Calculated properties

When Ni3Fe (P-6m2) is calculated with DFT-PBEsol, the mean density of states in a window of roughly ±0.2 eV centred on E_F is 1.209 states/eV per atom, the ⟨v_F⟩ is 2.484 10⁵ m/s, the spin polarization near the Fermi level is -70.49 % and the maximum site-projected spin moment is 2.507 Bohr magnetons. Experimentally, Ni3Fe (Cu3Au type (L1_2), Pm-3m) has an ordered moment of 2.97 μB (for Fe, 298 K, neutron diffraction and magnetization). When IrCo3 (Pm-3m) is calculated with PET-OMat-S (machine-learned potential), the mean atomic volume is 11.8 Å3/atom. We ran DFT-PBE on rock-salt LaS and found that its ρ is 5.591 g/cm3, its mean NN distance is 2.939 Å, its a-axis length is 5.878 Å and its average S-site bond length (6 nearest neighbors) is 2.939 Å. In the lab, LaS (Fm-3m) shows a density of 5.61 g/cm³ (x-ray) and a = 5.854 Å. When NiSi (Fm-3m) is calculated with GFN1-xTB (tight binding), the mean atomic volume is 14.5 Å3/atom. When NiSi (Pnma) is measured, the volume is 12.10 Å³/atom (diffraction). We ran GFN1-xTB (tight binding) on Ga3AlO6 (Cm) (under uniaxial strain of +3% in the [001] direction) and found that its E(ε) − E(0) is 3.092 meV/atom and its uniaxial stress σ (positive in tension) is 2.147 GPa. We ran PW91 on WTiO4 (I-4m2) ((001) biaxial strain, ε = +2%) and found that its mean density of states in a window of roughly ±0.2 eV centred on E_F is 0.411 states/eV per atom. When HfPt3Si4 (Pm) (+2.4% uniaxial strain along [100]) is calculated with LDA (VWN), the mean density of states in a window of roughly ±0.2 eV centred on E_F is 0.493 states/eV per atom. We ran GFN1-xTB (tight binding) on Si2GeSn (R3m) ((10-10) biaxial strain, ε = +1.5%) and found that its E(ε) − E(0) is 4.496 meV/atom and its average in-plane normal stress (+ tensile, − compressive) is 1.897 GPa.